Experimentally, AlN (F-43m) has a static permittivity of 8.07 (film, from the ellipsometric dielectric function). Calculations on zinc-blende aluminum nitride (-3% [110] uniaxial strain) with DFT (PBEsol) yield a static relative permittivity of 8.
With ωB97X, we obtain for magnesite (magnesium carbonate) (R-3c) (uniaxial strain ∥ [1-100]: -4.5%, transverse dimensions constant) a theoretical energy band gap of 12.6 eV.
Calculations on LiAcPb2Se4 (I4/mmm) with r2SCAN meta-GGA yield a reciprocal of the direction-averaged inverse hole effective mass of 0.149 m_0.
Experiment gives unstrained PbO2 (P42/mnm) a volume of 13.87 Å³/atom (diffraction). With HSE06 hybrid DFT, we obtain for rutile lead dioxide (-1.5% [100] uniaxial strain) an average volume per atom of 14 Å³ per atom.